First-principles data

- KCoO2 [I-42d, no. 122]: r2SCAN+U density 3.65 g/cm³, energy above competing phases 18 meV/atom; vs measured: KCoO2 (tetragonal, P4/nmm): density = 3.65 g/cm³ (powder, directly measured, not X-ray density)
- Li3AlTe3 [C222_1, no. 20]: r2SCAN+rVV10 volume 26.7 Å³/atom
- HfO2: monoclinic HfO2 with 1 O and 2 Ta added, and 2 Hf removed, in charge state +1, structure c22f40: our DFT code (PBEsol) energy from the start 0.10 eV
- InSn2TaO8 [C2/m, no. 12]: r2SCAN volume 12.2 Å³/atom
- NbPt2(013) surface [Immm, no. 71]: PBE work function 4.79 eV
- AcRu2C2 [Fddd]: r2SCAN net moment 0.00 μB/atom
- chalcopyrite CdSiAs2: r2SCAN volume 23.9 Å³/atom
- Cs2TeS3 [Pnma, no. 62]: r2SCAN+rVV10 density 3.32 g/cm³, energy above competing phases 44 meV/atom, cohesive energy 3.07 eV/atom
- Mg5Cu3Sb5 [I-4m2]: r2SCAN volume 21.8 Å³/atom
- NaH [Fm-3m]: r2SCAN density 1.46 g/cm³, energy above competing phases -298 meV/atom, cohesive energy 2.00 eV/atom; vs measured: density = 1.39 g/cm³ (298 K), cohesive energy = 91.8 kcal/mol (298 K)
- Rb2Li2SiO4 [P-1, no. 2]: r2SCAN calculated least direct gap 3.21 eV
- NV⁻ in 3C-SiC with side C and back C at (+2, +2, 0)% strain: VASP (PBE) zero-field splitting D 1887 MHz, rhombic splitting E 815 MHz, contact coupling a of ¹³C at C1 55.1 MHz
- silicon (111) surface at −1.6% applied strain with CH3 grafted on two-thirds of the sites and SiH3 on the rest: our DFT code (LDA) (remark: counted from the hydrogen-terminated face) added surface stress -0.342 N/m
- OsGa2(111) surface [Fddd, no. 70]: r2SCAN+rVV10 work function 4.61 eV
- SrPtAl2 [Cmcm, no. 63]: r2SCAN density 6.26 g/cm³, cohesive energy 4.55 eV/atom, states at Fermi level 0.45 per eV per atom
- LuSeI [Pmmn, no. 59]: vdW-DF3-opt2 net moment 0.00 μB/atom
- Y4Te3S4 [C2/m, no. 12]: r2SCAN volume 27.9 Å³/atom
- hexagonal PtPb: r2SCAN+rVV10 energy of formation -0.28 eV/atom; vs measured: formation enthalpy = -69.39 kJ/mol, or -0.3596 eV/atom (high-temperature direct synthesis calorimetry)
- B2 ThTe: r2SCAN+rVV10 energy of formation -1.28 eV/atom
- LuMoO4Cl [P-1]: r2SCAN density 5.25 g/cm³, energy above competing phases -19 meV/atom, cohesive energy 5.93 eV/atom
- BaPt2Si2 [I4/mmm, no. 139]: r2SCAN net moment 0.00 μB/atom
- Pd2In3 [P-3m1, no. 164]: r2SCAN volume 20.0 Å³/atom
- Pd5SbP [P4/mmm, no. 123]: r2SCAN density 10.29 g/cm³, energy above competing phases 8 meV/atom, cohesive energy 4.25 eV/atom, states at Fermi level 0.60 per eV per atom
- 2e15 cm-3 doped 3C-BP of thickness 20 µm: Band-to-band tunnelling model with HSE06 gap and PBE momentum matrix elements (remark: an upper limit) log10 of the tunnelling current at breakdown -20 A/cm²